Calculated properties

With HSE06 hybrid DFT, we obtain for a C-for-Ga substitution (C_Ga) (5-fold site) in Ga₂GeO₅ (space group Pnnm) (site fraction 1/8) (remark: doubtful) a computed widest band gap in the vicinity of the Fermi level of 3.077 eV, a net spin magnetization integrated over the cell of 0.000 μ_B and a maximum atom-resolved spin moment of 0.000 μ_B. Measurements on undoped CuAlSe2 (I-42d) find a band gap of 2.72 eV (298 K, direct). With HSE06 hybrid DFT, we obtain for an In-for-Cu substitution (In_Cu) in chalcopyrite copper aluminum diselenide (space group I4̄2d) (x_In = 25%) a computed widest band gap in the vicinity of the Fermi level of 0.665 eV and a computed occupied-unoccupied gap of 0.073 eV. With rev-vdW-DF2, we obtain for a P-for-S substitution (P_S) (site 1 of 3) in Zn₂SSe (space group Cm) (site fraction 1/9) a computed widest band gap in the vicinity of the Fermi level of 1.259 eV and a computed occupied-unoccupied gap of 0.000 eV. Calculations on neutral O at an interstitial site (Oᵢ) in GaFeCsF₆ (space group P312) (27-atom simulation cell) with CAM-B3LYP (remark: doubtful) yield a computed widest band gap in the vicinity of the Fermi level of 2.420 eV. Calculations on a Sn-for-Si substitution (Sn_Si) (site 3 of 3) in δ-strontium metasilicate (site fraction 1/6) with HSE06 hybrid DFT yield a computed widest band gap in the vicinity of the Fermi level of 4.949 eV and a computed occupied-unoccupied gap of 4.949 eV. With HSE06 hybrid DFT, we obtain for a N-for-O substitution (N_O) (next to 1 Hf and 2 Sn) in SnHf₂GeO₈ (space group Pmmm) (site fraction 1/24) a computed widest band gap in the vicinity of the Fermi level of 2.851 eV, a computed occupied-unoccupied gap of 2.851 eV, a net spin magnetization integrated over the cell of 1 μ_B and a maximum atom-resolved spin moment of 0.754 μ_B. Calculations on a neutral Ca self-interstitial (Caᵢ) in Sn₂CaK₂S₄ (space group C2/m) (27-atom simulation cell) with SCAN0 yield a computed widest band gap in the vicinity of the Fermi level of 2.593 eV and a computed occupied-unoccupied gap of 2.593 eV. Experimentally, undoped Bi2Se2Te (alloy, R-3m) has a band gap of 0.25 eV (ARPES at 10-80 K). With BEEF-vdW, we obtain for As substituting for Bi in skippenite (Bi2Se2Te) (space group R-3m) (1 in 14) a computed widest band gap in the vicinity of the Fermi level of 0.824 eV and a computed occupied-unoccupied gap of 0.824 eV. Calculations on a neutral In vacancy (site 2 of 2) in KYIn2Cl6 (space group R3) (30-atom cell) with HSE06 hybrid DFT yield a computed widest band gap in the vicinity of the Fermi level of 2.441 eV, a computed occupied-unoccupied gap of 1.288 eV, a net spin magnetization integrated over the cell of 1 μ_B and a maximum atom-resolved spin moment of 0.453 μ_B. With HSE06+D3(BJ), we obtain for PtSnZrS₆ (space group P3m1) a computed widest band gap in the vicinity of the Fermi level of 1.025 eV and a computed occupied-unoccupied gap of 1.025 eV. Calculations on AlGa₃P₂Sb₂ (space group C2) with DD-PBE0 yield a computed widest band gap in the vicinity of the Fermi level of 1.352 eV and a computed occupied-unoccupied gap of 1.352 eV. With HISS, we obtain for a S-for-Cl substitution (S_Cl) (site 1 of 3) in cesium tetrachloroaluminate (space group Pnma) (site fraction 1/32) a computed widest band gap in the vicinity of the Fermi level of 3.147 eV, a computed occupied-unoccupied gap of 3.037 eV, a net spin magnetization integrated over the cell of 1 μ_B and a maximum atom-resolved spin moment of 0.585 μ_B. Calculations on a neutral Hg vacancy defect (v_Hg) in Al₂HgPo₄ (space group I4̄) (35-atom simulation cell) with TASK yield a computed widest band gap in the vicinity of the Fermi level of 1.210 eV and a computed occupied-unoccupied gap of 0.000 eV. Calculations on an As-for-P substitution (As_P) (site 1 of 2) in In₂Ba₃P₄ (space group C2/c) (site fraction 1/16) with HSE06 hybrid DFT yield a computed widest band gap in the vicinity of the Fermi level of 1.812 eV and a computed occupied-unoccupied gap of 1.812 eV. With HSE06+D3(BJ), we obtain for a neutral S vacancy (site 6 of 8) in HfZr2TiS8 (space group Cm) (24-atom cell) (remark: doubtful: the moment doesn't fit the electron count, so bands are partly filled on this k-mesh) a computed widest band gap in the vicinity of the Fermi level of 0.235 eV, a computed occupied-unoccupied gap of 0.000 eV, a net spin magnetization integrated over the cell of 1.5 μ_B and a maximum atom-resolved spin moment of 0.296 μ_B. When undoped Hg3AsS4Br (P63mc) is measured, the band gap is 2.43 eV (optical absorption). Calculations on a Bi-for-Hg substitution (Bi_Hg) in Hg₃AsS₄Br (space group P6₃mc) (site fraction 1/12) with HSE06 hybrid DFT yield a computed widest band gap in the vicinity of the Fermi level of 1.946 eV and a computed occupied-unoccupied gap of 0.000 eV. Calculations on a Se-for-Te substitution (Se_Te) (next to 4 Ba and 2 Ca) in CaBa₃Te₄ (space group P2/c) (x_Se = 6.25%) with HSE12s+SOC yield a computed widest band gap in the vicinity of the Fermi level of 1.965 eV and a computed occupied-unoccupied gap of 1.965 eV. With DSH, we obtain for CaMg2AsSb (space group P3m1) a computed widest band gap in the vicinity of the Fermi level of 1.603 eV and a computed occupied-unoccupied gap of 1.603 eV. With DFT-LDA, we obtain for a neutral As vacancy (site 3 of 4) in Al8P3As4Sb (space group Pm) (64-atom cell) (remark: doubtful) a computed widest band gap in the vicinity of the Fermi level of 0.298 eV. With DFT (PBEsol), we obtain for a Zn-for-Ge substitution (Zn_Ge) (site 1 of 2) in α-germanium nitride (site fraction 1/12) a computed widest band gap in the vicinity of the Fermi level of 1.941 eV and a computed occupied-unoccupied gap of 0.000 eV. Calculations on W substituting for Ta in InTaO4 (space group C2/m) (1 in 6) with RS-DDH yield a computed widest band gap in the vicinity of the Fermi level of 3.073 eV, a computed occupied-unoccupied gap of 2.723 eV and a net spin magnetization integrated over the cell of 1 μ_B. Calculations on a P-for-S substitution (P_S) (site 2 of 3) in SnAgLa₃S₇ (space group P6₃) (site fraction 1/14) with DFT-LDA (remark: doubtful) yield a computed widest band gap in the vicinity of the Fermi level of 1.096 eV. Calculations on Te substituting for Bi in Cs2AuBi (space group Cmcm) (1 in 8) with B1WC yield a computed widest band gap in the vicinity of the Fermi level of 0.578 eV and a maximum atom-resolved spin moment of 0.089 μ_B. Calculations on a P-for-S substitution (P_S) in Na₂FrAsS₄ (space group I4̄2m) (site fraction 1/16) with HSE06 hybrid DFT yield a computed widest band gap in the vicinity of the Fermi level of 1.571 eV, a computed occupied-unoccupied gap of 1.571 eV, a net spin magnetization integrated over the cell of 1 μ_B and a maximum atom-resolved spin moment of 0.436 μ_B. Calculations on Al₂CdS₃Se (space group P1) with SOGGA11 yield a computed widest band gap in the vicinity of the Fermi level of 3.085 eV and a computed occupied-unoccupied gap of 3.085 eV. With HSE06 hybrid DFT, we obtain for a neutral Cu vacancy in SrYCuS3 (space group Cmcm) (36-atom cell) a computed widest band gap in the vicinity of the Fermi level of 2.285 eV and a computed occupied-unoccupied gap of 0.000 eV. With r2SCAN+rVV10, we obtain for Se substituting for S (site 1 of 2) in Cu2Al2S3Te (space group C2) (1 in 12) a computed widest band gap in the vicinity of the Fermi level of 1.562 eV and a computed occupied-unoccupied gap of 1.562 eV. With r2SCAN+D3(BJ), we obtain for an Y-for-Sc substitution (Y_Sc) in Sc₂S₂Se (space group Immm) (site fraction 1/18) a computed widest band gap in the vicinity of the Fermi level of 1.545 eV and a computed occupied-unoccupied gap of 1.545 eV. With HISS, we obtain for a S-for-O substitution (S_O) (2-fold site) in Fe₂BaB₂O₇ (space group R32) (site fraction 1/28) (remark: not the ground state) a computed widest band gap in the vicinity of the Fermi level of 3.606 eV, a computed occupied-unoccupied gap of 3.606 eV, a net spin magnetization integrated over the cell of 40 μ_B and a maximum atom-resolved spin moment of 4.053 μ_B. Calculations on a Te-for-I substitution (Te_I) (site 3 of 4) in HgI₂Cl (space group P1) (site fraction 1/16) with N12 (remark: doubtful) yield a computed widest band gap in the vicinity of the Fermi level of 0.985 eV. With HSEsol, we obtain for magnesium sulfide (space group Pmmn) a computed widest band gap in the vicinity of the Fermi level of 4.314 eV and a computed occupied-unoccupied gap of 4.314 eV. With HSE06 hybrid DFT, we obtain for Ge substituting for Si in MgAg2SiSe4 (space group I-42m) (1 in 4) a computed widest band gap in the vicinity of the Fermi level of 1.608 eV and a computed occupied-unoccupied gap of 1.608 eV.